Computed values

Crystal, Symmetry, System, Method, Remark, Calculated Eg [eV], experiment
orthorhombic BiFe2SbO8, Immm, -, PBEsol+U, not the ground state, 0.24, -
trigonal Mg2CaP2O8, P-3, "(10-11) slab, 7.7 Å thick film", HSE06, -, 6.08, -
tetragonal NiNb2, I4/mcm, "(101) slab, 11.4 Å thick film", PBEsol, -, 0.00, -
Hf3TiS8, R-3m, "sheet, 2 layers", HSE06+D3, -, 1.49, -
Cd2SnSiAs4, I-4, -, PBEsol, doubtful: the gap is so narrow that the bands may be crossed or inverted, 0.11, -
monoclinic Al6Cu2AgNi, Cm, "(010) slab, 6.2 Å thick film", HSE06, -, 0.00, -
tetragonal Ga3Co4Ta, I4/mmm, "(100) slab, 10.2 Å thick film", HSE06, -, 0.00, -
monoclinic SnPbSSe, Pm, -, LDA, -, 0.58, -
orthorhombic VIn2O5, Cmcm, "(001) slab, 10.3 Å thick film", HSE06, -, 2.45, -
hexagonal Ga3Co2RhZr3, P-62m, "(10-10) slab, 6.0 Å thick film", HSE06, -, 0.00, -
VPd3Cu2, -, "(101) film, about 13 Å thick ({301} on the underlying tetragonal axes), with Ag for the outermost Cu", HSE06, -, 0.00, -
Ga2SeTe2, Cm, -, HSE06, -, 1.98, "Ga2SeTe2 (defect zincblende with ordered vacancy planes, F-43m): band gap 1.22 eV (optical transmission and reflectance)"
CaHe2ZrF6, Fm-3m, "(110) surface, 9.0 Å film", HSE06, -, 7.22, -
rhombohedral niobium disulfide, R3m, "2D sheet, 2-layer", HISS, -, 0.00, "bulk NbS2 (2H, P63/mmc): band gap 0 eV (a metal, no gap)"
orthorhombic LiKO, Cmce, -, HSE06, -, 4.00, -
chalcopyrite cadmium tin phosphide, -, -, HSEsol, -, 1.23, band gap 1.17 eV (chalcopyrite)
tetragonal Rh4MnHf5, P4/mmm, -, HSEsol, -, 0.00, -
rhombohedral AgW6, R-3, "(11-20) slab, 11.9 Å thick film", HSE06, -, 0.00, -
Ge3Sn3Si2, Cm, -, mBEEF, -, 0.42, -
orthorhombic In5Hf3, Cmmm, -, HSE06, -, 0.00, -
monoclinic Ti2Se3, P21/m, -, r²SCAN, -, 0.00, -
rhombohedral AlY3S, R-3m, -, HSE06, -, 0.00, -
CsNa2Bi, P-3m1, "(10-11) surface, 8.9 Å film", TASK, -, 1.31, -
monoclinic NbZr2Te6, C2/m, "2D sheet, 2-layer", r²SCAN+D3(BJ), -, 0.00, -